DFT results

Q: What does DFT-PBEsol give for ordered Mg0.2Hg0.2Zn0.6S0.6Te0.4 [Cm] (remark: doubtful)?
A: The mean high-frequency relative permittivity is 7.875 and the orientationally averaged refractive index in the long-wavelength limit is 2.806.

Task: estimate the DFT-PBEsol result for SrSnSe2 [R-3m].
Answer: elastic stiffness coefficient c33 77.11 GPa, elastic stiffness coefficient c44 42.07 GPa, VRH Poisson's ratio 0.268, v_L (polycrystal) 4.037 km/s, transverse sound velocity v_t of the polycrystalline aggregate 2.275 km/s and Debye temperature from elastic constants 246.8 K

Q: What does OFR2 give for Pb3W2N6 [I4/mmm]?
A: The near-Fermi-level density of states (DOS, window half-width ≈ 0.4 eV) is 0.105 states/eV per atom.

Task: estimate the DFT (LDA) result for theta-Al2O3 (+2% biaxial strain in (001), no Poisson relaxation).
Answer: E_strain 9.971 meV per atom and average in-plane normal stress (+ tensile, − compressive) 8.858 GPa

Task: estimate the hybrid DFT (HSE06) result for InScO [R-3m].
Answer: theoretical energy gap 0.00 eV

Task: estimate the DFT-PBEsol result for L21 GaMnCo2 (under biaxial strain of -1% in the (111) plane).
Answer: mean atomic volume 11.0 Å³/atom

Task: estimate the mBEEF result for Mn2CSb [P63/mmc] (with the lattice vectors of Nb2CSb).
Answer: near-Fermi-level density of states (DOS, window half-width ≈ 0.2 eV) 0.696 states/eV per atom, DOS spin polarization near E_F -4.82 % and largest local magnetic moment (spin contribution) 3.568 μB

Q: What does DFT-PBEsol give for ordered In0.5Al0.5Bi [I-42d] (with the lattice vectors of InGaBi2)?
A: The lowest zone-center optical phonon frequency (negative if imaginary) is 25.67 cm^-1.

Task: estimate the SCAN result for ordered Ga0.2Al0.8N [Immm] (external pressure of 3 GPa).
Answer: theoretical energy gap 3.79 eV

Task: estimate the DFT-PBEsol result for CsGeSe3 [P-1] (with the lattice vectors of CsSnSe3).
Answer: theoretical energy gap 0.95 eV

Q: What does hybrid DFT (HSE06) give for AuAgPt2 [P2/m] (under biaxial strain of +1% in the (001) plane) (remark: without LO-TO splitting)?
A: The top zone-centre optical mode is 190 cm^-1.

Measurements on Sn2Ta (Fddd) find a volume of 22.04 Å³/atom (diffraction).
Task: estimate the AM05 result for Sn2Ta [I4/mcm].
Answer: mean atomic volume 21.7 Å³/atom

As measured, GdB6 (Pm-3m) has an ordered moment of 6.9 μB (for Gd, by neutron diffraction).
Task: estimate the DFT (LDA) result for GdB6 [Pm-3m].
Answer: near-Fermi-level density of states (DOS, window half-width ≈ 0.2 eV) 0.394 states/eV per atom, DOS spin polarization near E_F -77.50 % and largest local magnetic moment (spin contribution) 6.689 μB

Task: estimate the DFT-PBEsol result for RuZr2 [P-3m1] (with the lattice vectors of Ta2Ru).
Answer: lowest zone-center optical phonon frequency (negative if imaginary) 126.0 cm^-1

As measured, Ni3Nb (Pmmn) has a = 4.25, b = 5.11, c = 4.54 Å (diffraction, on the paper's own axes).
Q: What does DFT (r2SCAN) give for Ni3Nb [Pmmn] (under uniaxial strain of -1% in the [010] direction)?
A: The lattice parameter a is 4.224 Å, the cell length b is 5.014 Å, the lattice parameter c is 4.527 Å, the density is 9.317 g/cm³, the avg. NN distance r_NN is 2.495 Å and the shortest bond length from Ni to its first coordination sphere is 2.489 Å.

Task: estimate the rev-vdW-DF2 result for Al4PtGe [P4/mmm].
Answer: near-Fermi-level density of states (DOS, window half-width ≈ 0.2 eV) 0.243 states/eV per atom

Q: What does DFT-PBEsol give for VTaC [P31m]?
A: The E_f is -0.54 eV per atom.

Task: estimate the hybrid DFT (HSE06) result for ordered AlP0.5Sb0.5 [R-3m] (remark: doubtful: it includes the strain energy of another functional's geometry).
Answer: E_f -0.16 eV per atom

Q: What does r²SCAN+SOC give for PbZnAg2Te4 [I-42m] (external pressure of 2 GPa)?
A: The near-Fermi-level density of states (DOS, window half-width ≈ 0.2 eV) is 0.226 states/eV per atom.

Q: What does DFT (r2SCAN) give for GaKRbF5 [Pmmm]?
A: The E_f is -3.05 eV per atom.

Task: estimate the hybrid DFT (HSE06) result for NiMoTi2 [Fm-3m] (with the lattice vectors of Ti2MoAl).
Answer: near-Fermi-level density of states (DOS, window half-width ≈ 0.2 eV) 0.353 states/eV per atom, DOS spin polarization near E_F 29.14 % and largest local magnetic moment (spin contribution) 0.935 μB

Task: estimate the DFT-PBEsol result for CaMg2Se3 [P-3m1].
Answer: B_0 61 GPa

Q: What does rMGGAC give for CoLaH6 [R-3m]?
A: The theoretical lowest direct bandgap is 2.368 eV.

Q: What does RPA@r²SCAN give for AgCsS [P-6m2]?
A: The E_f is -0.84 eV per atom.

Task: estimate the BEEF-vdW result for Cu2SiTe2S [Cm].
Answer: near-Fermi-level density of states (DOS, window half-width ≈ 0.4 eV) 0.309 states/eV per atom and enthalpy of mixing ΔH_mix from the Imm2 end members Cu2SiS3 and Cu2SiTe3 69.06 meV per atom

Task: estimate the hybrid DFT (HSE06) result for Tl2Li2NaBr5 [Cm].
Answer: E_f -1.40 eV per atom

Task: estimate the SevenNet-0 (machine-learned potential) result for IrNbHfTi [F-43m].
Answer: VRH shear modulus G 9.59 GPa, E_Hill 28.29 GPa, elastic stiffness coefficient c11 204.3 GPa, elastic stiffness coefficient c12 187.2 GPa, elastic stiffness coefficient c44 10.36 GPa and VRH Poisson's ratio 0.476

Task: estimate the r²SCAN+D3(BJ) result for ScSbSe3 [P21/m] (+2% uniaxial strain along [100], other dimensions held).
Answer: theoretical lowest direct bandgap 1.078 eV

Q: What does DFT-PBEsol give for AlIn5As6 [R3]?
A: The elastic stiffness coefficient c44 is 22.69 GPa, the VRH Poisson's ratio is 0.294, the empirically estimated Vickers hardness is 4.140 GPa, the v_L (polycrystal) is 4.193 km/s, the transverse sound velocity v_t of the polycrystalline aggregate is 2.264 km/s and the Debye temperature from elastic constants is 250.2 K.

Task: estimate the MACE-MPA-0 (machine-learned potential) result for AgPdC2 [R-3m] (remark: doubtful: it relaxed to a cell whose proportions differ from the given one's by over 8%).
Answer: VRH shear modulus G 18.61 GPa, E_Hill 52.41 GPa, elastic stiffness coefficient c11 110.8 GPa, elastic stiffness coefficient c12 62.93 GPa, elastic stiffness coefficient c13 116.6 GPa and elastic stiffness coefficient c33 218.9 GPa

Task: estimate the PBEsol+D3 result for NaCaLaBr6 [P3] (-1.5% biaxial strain in the (11-20) plane).
Answer: theoretical energy gap 3.16 eV

Task: estimate the PET-OMat-S+D3(BJ) (machine-learned potential) result for Cs2O8IBr [I-4m2] (+1% biaxial strain in the (001) plane).
Answer: E_strain 0.389 meV per atom and average in-plane normal stress (+ tensile, − compressive) 0.280 GPa